| Formula | Space group | Case | Method | Result | lab value |
|---|---|---|---|---|---|
| Na$_{5}$Sb$_{4}$ (sodium antimonide) | I4/mmm, no. 139 | - | r2SCAN+rVV10 | width of the energy window where the principal components of Re ε differ in sign 0.73 eV; CIE 1976 a,b chroma 3; L* colour parameter 88; CIE a* 1; b* -3; smallest principal plasma frequency ħω_p 0.42 eV | - |
| Sc2Zr2OsPt3 | Pn-3m | - | r²SCAN | mean atomic volume 17.9 Å^3/atom | - |
| CuScTe$_{2}$ (copper scandium telluride) | P3m1, no. 156 | - | r²SCAN | mass density 5.82 g/cm³; E$_{hull}$ (compound itself excluded from the hull) 32 meV/atom; atomisation energy per atom 4.01 eV per atom | - |
| BaN$_{3}$Cl | P2$_{1}$/m, no. 11 | - | r2SCAN+rVV10 | wavenumber of the lowest optical phonon at the Γ point 64 1/cm; highest Γ-point phonon frequency including LO–TO splitting 2210 1/cm | - |
| rock-salt HfN | Fm-3m | compare: structure | GGA-PBEsol | PBEsol equilibrium volume 11.40 Å^3/atom; PBEsol formation enthalpy ΔH$_{f}$ at 0 K -1.875 eV per atom | volume = 11.53 Å³/atom (diffraction), formation enthalpy = -374 kJ/mol (298 K) |
| VZnB (vanadium zinc boride) | Cmcm, no. 63 | - | r²SCAN | formation energy per atom -0.42 eV per atom | - |
| Be$_{7}$SiN$_{6}$ | P31m, no. 157 | - | r²SCAN | formation energy per atom -1.23 eV per atom | - |
| Na$_{2}$ZrCl$_{6}$ (sodium zirconium chloride) | P2$_{1}$/c, no. 14 | - | r2SCAN+rVV10 | mean atomic volume 24.4 Å^3/atom | - |
| Pd2Sb | Fm-3m | - | r²SCAN | net spin moment 0.00 Bohr magnetons per atom | - |
| NaLi$_{2}$TaO$_{4}$ (sodium lithium tantalum oxide) | C2/m, no. 12 | - | GW (G₀W₀@r2SCAN) | calculated bandgap energy 5.84 eV | - |
| HfSeI | P4$_{2}$/mmc, no. 131 | - | r2SCAN+rVV10 | mass density 7.83 g/cm³; E$_{hull}$ (compound itself excluded from the hull) 17 meV/atom; atomisation energy per atom 4.87 eV per atom; DOS(E$_{F}$) 0.40 per eV per atom | - |
| Ag$_{3}$O$_{4}$ (silver oxide) | P2$_{1}$/c, no. 14 | wavelength: 555, thickness: 200 | r2SCAN, from the optical spectrum | intraband plasma energy ħω_p 1.82 eV | - |